Calculated properties

When unstrained GaN (P63mc) is measured, the volume is 11.52 Å³/atom (diffraction). Calculations on zinc-blende GaN [F-43m] (uniaxial strain ∥ [111]: -1.5%) with WC yield a volume of 11.7 Å³ per atom.
Calculations on In3NAs2 [P3m1] ((10-10) plane strained biaxially by +1%) with LDA yield a volume of 23.4 Å³ per atom.
With HSE06, we obtain for Ba4As [Pm-3m] a Poisson's ratio (Hill average) of 0.250, a longitudinal speed of sound in a polycrystal of 2.882 km/s, a transverse speed of sound in a polycrystal of 1.664 km/s and an elastic Debye temperature of 142.8 K.
Calculations on F [I4/m] (P = 0.5 GPa) with r²SCAN+D3(BJ) (remark: without LO-TO splitting) yield a highest zone-center phonon frequency of 1030 cm⁻¹.